Calculated properties

Ti2Cu3 (space group #63), [001], [100] shear strain component = +3%; r2SCAN; density of states within about 0.2 eV of the Fermi energy 0.520 states/eV per atom; spin polarisation near the Fermi level 17.64 %; largest atomic spin magnetic moment 0.580 Bohr magnetons; strain energy E_s 2.342 meV atom⁻¹; shear stress τ 1.840 GPa
V2IrNi2Si4 (space group #156), uniaxially strained by -2% along [0001]; vdW-DF-C09; net magnetization 0.16 μB per atom
RbCo3O6 (space group #12), biaxially strained by -1% in the (010) plane; SevenNet-l3i5 (machine-learned potential); V/N 13.8 A^3/atom
Ni8AuInSn2 (space group #156), at 4 gigapascals; HSE06; calculated band gap E_g 0.00 eV
CoMnS3 (space group #11); PET-OMat-S (machine-learned potential); G_VRH 45.06 GPa; aggregate Young's modulus Y (VRH) 109.2 GPa; isotropic Poisson ratio (VRH) 0.212; polycrystalline longitudinal sound velocity 5.238 km s⁻¹; isotropic aggregate V_S 3.168 km s⁻¹; elastic-constant Debye temperature T_D 417.8 K
Ga2Al5Sb7 (space group #160), biaxially strained by -1% in the (0001) plane; r2SCAN; unit-cell parameter a 4.321 angstrom; c-axis lattice parameter 75.12 angstrom; density ρ 4.620 g cm⁻³; mean nearest-neighbor separation 2.655 angstrom; d_min(Ga–first shell) 2.649 angstrom; largest Ga–ligand distance in the first coordination shell 2.658 angstrom
Zr6MnSn2 (space group P-62m), at 2 GPa; HSE06; calculated band gap E_g 0.00 eV
C12H12Br4CuN2 (space group #2), biaxially strained by -0.8% in the (100) plane; r2SCAN+D3(BJ); V/N 12.0 A^3/atom [measured: unstrained C12H12Br4CuN2 (P-1): volume = 12.62 Å³/atom (120 K, diffraction)]
Ta4RuFe3 (space group #123); PBEsol; V/N 14.4 A^3/atom
W2Co3Al (space group #123), in the Ti2Co3Al lattice; PBEsol; density of states within about 0.2 eV of the Fermi energy 1.207 states/eV per atom; spin polarisation near the Fermi level -29.78 %; largest atomic spin magnetic moment 1.314 Bohr magnetons
ordered Mg2Ga0.5In2.5 (space group #123); optB88-vdW (remark: doubtful: it includes the strain energy of another functional's geometry); formation energy -0.06 eV/atom
MgAlInPbO6 (space group #146); MVS; electron effective mass 0.29 m₀
InAlO3 (space group R3c), -1% biaxial strain in the (0001) plane; optB88-vdW; electron effective mass 0.31 m₀
Cs2MgH4 (space group #139); AM05; V/N 19.7 A^3/atom [measured: Cs2MgH4 (Pnma): volume = 23.59 Å³/atom (diffraction)]
InSb3S2Te4 (space group #6), biaxially strained by +1% in the (001) plane; r2SCAN50; calculated direct band gap 2.504 eV
Ga4As3Bi (space group #215); PBEsol; formation energy -0.18 eV/atom
α-tetrathiafulvalene (C6H4S4), at 2 gigapascals; r2SCAN+D4; calculated band gap E_g 1.20 eV
Zn2LaSi2 (space group #123); HSE12s; calculated band gap E_g 0.00 eV
ordered In0.25Al0.75As0.125P0.125Sb0.75 (space group #8), (001) plane strained biaxially by -4.5%, remaining dimensions unchanged; r2SCAN; average in-plane stress (σ_xx + σ_yy)/2 (tensile > 0) -7.525 GPa
MoSi2 (space group Pnma); LAK; calculated band gap E_g 0.00 eV
ZnWSe4 (space group #18); PBEsol; V/N 22.0 A^3/atom
MoZrCSi (space group #160), at 3 gigapascals; PBEsol; calculated band gap E_g 0.00 eV
HgBr2 (space group #36), at 4.5 gigapascals; HSE06@PBE; calculated direct band gap 2.608 eV [measured: HgBr2 (Cmc21) at ambient pressure: band gap = 3.3 eV]
Ti9Mn3CN2 (space group #164); PBEsol; formation energy -0.63 eV/atom